Simulation summary

At the PBEsol level, SnZrTe3 in R3m shows an E_f of -0.4 eV/atom. At the r2SCAN level, ordered Sn0.625Ge0.125Si0.25 in Cm shows a theoretical band gap of 0.0 eV. At the PBE0@PBE level, NaLiNb2O6 in R3 (+2% biaxial strain in the (0001) plane) shows a theoretical minimum direct band gap of 5.684 eV. According to r2SCAN, aluminium antimonide (AlSb) (+3% equibiaxial strain in (001), other strain components zero) (remark: without LO-TO splitting) has a highest Γ-point phonon frequency of 295 cm⁻¹. As measured, unstrained AlSb (F-43m) has a highest zone-centre phonon of 319 cm⁻¹ (infrared reststrahlen reflectivity). At the PBEsol level, MoSnO4 in Cmmm (strained +3.6% in shear between [010] and [100]) shows a net spin moment of 0.0 μB/atom. According to PBE+U, BaEu2Zr2Te7 in Cccm has a net spin moment of 1.2 μB/atom. According to TPSS, InAl2P2As in P3m1 has a hole effective mass mh* harmonically averaged over directions of 0.272 m0. At the PBEsol level, ordered Cd0.5Zn0.5O in R3m shows a lowest optical-branch frequency at the BZ center (negative for an imaginary mode) of 60.89 cm⁻¹. According to PBE, PrFe6In6 in Immm has a cell volume per atom of 18 Å³/atom. According to HSE06, an ultrathin sheet of ordered Ge0.5Sn0.5Se2 has a CBM depth below vacuum of 5.5 eV. According to LDA, Sr3HfTiO7 in I4mm (remark: doubtful: it includes the strain energy of another functional's geometry) has an E_f of -3.6 eV/atom. At the WC level, A15 trimolybdenum silicide (remark: doubtful: it includes the strain energy of another functional's geometry) shows an E_f of -0.3 eV/atom. Experiment gives Mo3Si (Pm-3n) a formation enthalpy of -125 kJ/mol (give or take 0.016, at 298 K, by combustion calorimetry).